| formula | symmetry | system | measured | method | volume [Å^3/atom] |
|---|---|---|---|---|---|
| LiCuP2N4 | P2221 | - | - | r2SCAN | 9.4 |
| W3Se2S4 | Cm | - | - | vdW-DF3-opt2 | 18.7 |
| Ba3AgRu2O9 | P63/mmc | - | - | r2SCAN | 14.7 |
| Cu2Si2O5 | I212121 | - | - | r²SCAN+U+rVV10 | 15.5 |
| V16Cd8C11 | P2/m | - | - | r2SCAN | 12.3 |
| Zr2GeSiSbTe | Pmm2 | - | - | r2SCAN | 21.1 |
| RbSiF5 | C2 | - | - | r²SCAN+rVV10 | 17.9 |
| Ta4V12Ge3C12As3 | Pmm2 | - | - | r2SCAN | 11.7 |
| NaPd3AsP5 | C2/c | - | - | r2SCAN | 17.6 |
| Ni15CuSb4 | P4/mmm | - | - | r2SCAN | 12.2 |
| Tl2TeO3 | P-3 | - | Tl2TeO3 (Pban): volume 20.07 Å³/atom (diffraction) | r2SCAN | 21.5 |
| KAgMgSnO4 | P21/c | - | - | r²SCAN+rVV10 | 13.2 |
| CsSc5Zr2Te12 | C2/m | - | - | r²SCAN+rVV10 | 35.1 |
| Zr2VAl3 | R-3m | - | - | PBEsol | 17.3 |
| Yb6Nb13C18 | R-3 | - | - | r2SCAN | 12.3 |
| FeSb8(BF4)7F36 | Cm | - | - | r²SCAN+rVV10 | 12.8 |
| NaLaZr7O16 | R3 | - | - | r2SCAN | 12.6 |
| MgNiTi3SnO10 | P-1 | - | - | HSE06 | 11.7 |
| kagome FeSn | P6/mmm | - | volume 18.15 Å³/atom (diffraction) | r2SCAN | 18.4 |
| HfTl | Cmcm | - | - | PBEsol | 22.4 |
| CuMgZnTe3 | C2/m | - | - | r²SCAN+rVV10 | 28.1 |
| Magnéli phase Ti9O17 | - | - | volume 10.53 Å³/atom (diffraction) | r²SCAN+U | 10.6 |
| CuOsO4 | Cmmm | - | - | r2SCAN | 10.4 |
| Ti5Sn4 | P63/mcm | - | - | r2SCAN | 19.1 |
| Bi2Nb4O13 | Cmc21 | - | - | r²SCAN+rVV10 | 12.4 |
| Ti13Nb2Al3Sb9 | P63/mcm | - | - | r2SCAN | 18.0 |
| MoCr4C4N | P321 | - | - | r2SCAN | 8.6 |
| MgScZrN3 | P3112 | - | - | r2SCAN | 11.4 |
| LiY2Ru | P4/mbm | - | - | SCAN | 21.1 |
| In2ThSe3 | C2/m | - | - | r²SCAN+rVV10 | 30.6 |
| Ra2Hf2Si3O12 | P213 | ISPIN = 1 | - | r2SCAN | 14.6 |
| Sc6NbTe7I7 | R32 | - | - | r²SCAN+D4 | 35.1 |